Computed values

Ti2SiGe in #47, neutral V_Si center, 32-atom supercell
functional: DFT-PBE
electronic DOS in a window of about ±0.4 eV centered on the Fermi energy: 0.693 states/eV per atom

C15 ScIr2
functional: DFT-PBEsol
electronic DOS in a window of about ±0.4 eV centered on the Fermi energy: 0.751 states/eV per atom

ilmenite-type magnesium metastannate
functional: DFT-PBEsol
cell length a: 5.280 angstrom
c: 14.11 angstrom
volumetric mass density: 5.588 g/cc
mean nearest-neighbor separation: 2.044 angstrom
smallest interatomic separation: 2.040 angstrom
measured: a = 5.234 Å (rhombohedral)

(11-20) In2NAs surface in #160, thickness t = 3.9 Å
functional: WC
electron affinity χ: 3.64 eV

(100) Ag2AlGaAs2I2 surface in #5, thickness t = 15.3 Å
functional: HSE06@PBE
electron affinity χ: 4.10 eV

ScGaN2 in P3m1, (11-20) surface, 6.8 Å film
functional: vdW-DF-C09
IP: 4.37 eV

A15 vanadium-gallium
functional: DFT-PBE
cell length a: 4.798 angstrom
volumetric mass density: 6.691 g/cc
mean nearest-neighbor separation: 2.470 angstrom
average bond length from V to its 14 closest atoms: 2.788 angstrom
measured: a = 4.816 Å (A15), density = 6.64 g/cm³ (x-ray lattice parameters)

(100) Cs2FI surface in #127, thickness t = 17.4 Å
functional: DFT (r2SCAN)
IP: 3.43 eV

(10-10) SnPb2SeTe2 surface in #164, thickness t = 15.4 Å
functional: DFT-PBEsol
IP: 4.38 eV

hafnium trisulphide in #11
functional: LAK
remark: doubtful: it includes the strain energy of another functional's geometry
formation energy per atom: -1.39 eV/atom

HfSn2Te3S2Se, two-dimensional crystal
functional: DFT (r2SCAN)
WF: 5.63 eV

Mg6S5Se in #156, As_Se center, on 1 of 4 sublattice sites
functional: DFT (r2SCAN)
remark: doubtful: it includes the strain energy of another functional's geometry
substitution energy: 3.04 eV

CuPt-type InGaAs2
functional: DFT (r2SCAN)
cell length a: 4.165 angstrom
c: 20.47 angstrom

(11-20) In2CS surface in #160, thickness t = 5.7 Å
functional: PET-MAD-S 1.6 (machine-learned potential)
E_surf: 0.96 J m⁻²

GeC7 in #215, neutral Li_i center, supercell size: 32 atoms, chemical potential limit: Ge-rich
functional: DFT (LDA)
remark: doubtful
formation energy: 5.52 eV

boron nitride in #42
functional: DFT-PBE
calculated direct band gap: 4.501 eV
measured: BN (hexagonal (h-BN), P63/mmc): smallest direct gap = 6.45 eV (film, doped, 300 K, photocurrent excitation spectroscopy)

InGaAsSb in #156
functional: DFT-PBE
cell length a: 4.366 angstrom
c: 7.245 angstrom
volumetric mass density: 5.292 g/cc
mean nearest-neighbor separation: 2.652 angstrom
smallest interatomic separation: 2.622 angstrom

Hg2Zn3S2Se3 in Cm, neutral Hg vacancy (next to 1 S and 3 Se), 30-atom cell, from the pure elements
functional: DFT (r2SCAN)
remark: doubtful: it includes the strain energy of another functional's geometry
formation energy: 1.38 eV

WMn in Cmm2
functional: DFT-PBEsol
formation energy per atom: 0.14 eV/atom

(110) cadmium(II) oxide surface in #216, thickness t = 9.1 Å
functional: DFT-PBE
IP: 5.68 eV

VMoSTe3 in #156, I_Te center (site 2 of 3), on 1 of 12 sublattice sites
functional: DFT (LDA)
remark: doubtful: it includes the strain energy of another functional's geometry
substitution energy: -0.68 eV

Si3Ge3N8 in #166
functional: DFT-PBEsol
hole effective mass (harmonic mean over directions): 0.643 m₀
G_Hill: 209.1 GPa
VRH Young's modulus: 499.4 GPa
largest normal-mode wavenumber at the simulation cell's Brillouin-zone center: 878.6 cm⁻¹
mixing enthalpy with respect to Fd-3m Ge3N4 and Fd-3m Si3N4: 77.77 meV/atom

Zn5Se2Te3 in F222, As substituting for Te (site 1 of 2), 1 in 9
functional: DFT-PBEsol
remark: doubtful: it includes the strain energy of another functional's geometry
substitution energy: 1.18 eV

Al6AsP2Sb3 in Cm
functional: PET-OMat-S (machine-learned potential)
volume per atom: 25.8 Å^3/atom

Sn4S5TeSe2 in #6
functional: PET-OMAD-S (machine-learned potential)
remark: doubtful: it includes the strain energy of another functional's geometry
formation energy per atom: -0.35 eV/atom

MnTaO4 in #12
functional: PET-OMat-S (machine-learned potential)
Debye characteristic temperature from elastic data: 427.4 K

(001) TiAu2 surface in #139, thickness t = 8.5 Å
functional: DFT-PBEsol
net magnetic moment μ: 0.06 Bohr magnetons per atom

(100) PtPdSi2 surface in #31, thickness t = 5.3 Å
functional: PET-OMat-S (machine-learned potential)
E_surf: 1.29 J m⁻²

InGaN2 in Pmc21, (010) surface, 17.5 Å film
functional: PW91
IP: 5.01 eV

(010) MgCdZn2O4 surface in #38, thickness t = 11.8 Å
functional: DFT (LDA)
WF: 5.70 eV

GaAlP2 in #160, Cd_Al center, on 1 of 7 sublattice sites
functional: DFT (r2SCAN)
substitution energy: 1.65 eV

LiTi3S6 in P-3m1, Se substituting for S (site 2 of 3), 1 in 18
functional: GFN1-xTB (tight binding)
electronic DOS in a window of about ±0.4 eV centered on the Fermi energy: 0.796 states/eV per atom